First-principles data

DFT-r2SCAN gives Al$_{3}$InP$_{3}$As (space group Pmm2, orthorhombic) (remark: without LO-TO splitting) a highest zone-center phonon frequency of 438 cm⁻¹.
DFT-HSE06 gives SrNi$_{2}$In$_{2}$ (space group I4/mmm, tetragonal) a density of states within about 0.2 eV of the Fermi level of 0.511 states/eV per atom, a shear modulus (Hill average) of 23.47 GPa, a Young's modulus (Hill average) of 63.25 GPa, an elastic constant C11 of 98.42 GPa, an elastic constant C12 of 49.07 GPa and an elastic constant C13 of 58.65 GPa.
DFT-r2SCAN gives lead dichloride (space group P2$_{1}$/m, monoclinic) (+1% biaxial strain parallel to (100)) a calculated smallest direct gap of 4.156 eV. In experiments on unstrained PbCl2 (orthorhombic, Pnma), the band gap is 4.86 eV (5 K, from n=1 and n=2 excitons, assumed hydrogenic, exciton series).
PET-OMAD-S (machine-learned potential) predicts that WZ indium monophosphide (-4.5% biaxial strain in (10$\bar{1}$0), no Poisson relaxation) has an energy relative to the unstrained cell of 53.53 meV/atom and a mean in-plane stress, positive in tension of -8.274 GPa.
r2SCAN+D3(BJ) predicts that Ga2SeS (space group R3m) (+2% biaxial strain in the (0001) plane, other dimensions held) has a mean distance to the nearest neighbour of 2.412 Å, a shortest distance from Se to its first shell of neighbours of 2.451 Å and a longest distance from Se to its first shell of neighbours of 2.451 Å.
DFT-HSE06 gives SnPbGe$_{4}$S$_{2}$Te$_{4}$ (space group Cm, monoclinic) (+3% biaxial strain parallel to (001)) a calculated band gap of 0.61 eV.
DFT-PBEsol gives inverse perovskite Ca$_{3}$SnO (-4.5% [111] uniaxial strain) a lowest optical phonon at the zone centre (negative if imaginary) of 109.6 cm⁻¹.
DFT-r2SCAN predicts that Ti$_{3}$NiPd$_{2}$Ge$_{3}$ (space group Amm2, orthorhombic) has a lattice constant a of 3.726 Å, a lattice constant b of 11.31 Å, a lattice constant c of 6.377 Å, a density of 7.825 g/cm³, a mean distance to the nearest neighbour of 2.481 Å and a shortest distance from Pd to its first shell of neighbours of 2.478 Å.
SevenNet-0 (machine-learned potential) gives In$_{4}$NPAs$_{2}$ (space group R3m, rhombohedral) a formation energy of 0.00 eV per atom.
DFT-r2SCAN predicts that CuAuSn (space group I4/mmm, tetragonal) has a density of states within about 0.2 eV of the Fermi level of 0.277 states/eV per atom.
mBEEF predicts that Nb$_{2}$CSb MAX phase (space group P6$_{3}$/mmc, hexagonal) has a volume of 15.5 Å³ per atom.
DFT-r2SCAN predicts that CaYZn (space group I4mm, tetragonal) has a resistivity at 300 K of 56.3 μΩ cm.
DFT-HSE06 predicts that CaCd4Zn2 (space group I4/mmm) (remark: without LO-TO splitting) has a highest zone-center phonon frequency of 168 cm⁻¹.
PET-OMat-S (machine-learned potential) gives MgYCu$_{2}$ (space group P6$_{3}$/mmc, hexagonal) a shear modulus (Hill average) of 23.42 GPa, a Young's modulus (Hill average) of 62.92 GPa, an elastic constant C11 of 95.41 GPa, an elastic constant C12 of 55.01 GPa, an elastic constant C13 of 49.41 GPa and an elastic constant C33 of 104.5 GPa.
DFT-PBEsol gives Nb$_{3}$Mo (space group Immm, orthorhombic) a bulk modulus of 204 GPa. In the lab, Nb0.75Mo0.25 (alloy, Im-3m) shows a bulk modulus of 188.8 GPa (298 K, ultrasonic pulse superposition).
DFT-r2SCAN gives Cd$_{2}$SSe (space group I4$_{1}$/amd, tetragonal) a lattice constant a of 5.576 Å, a lattice constant c of 11.13 Å, a density of 6.447 g/cm³, a mean distance to the nearest neighbour of 2.724 Å and a mean distance from Se to its 6 nearest neighbours of 2.814 Å.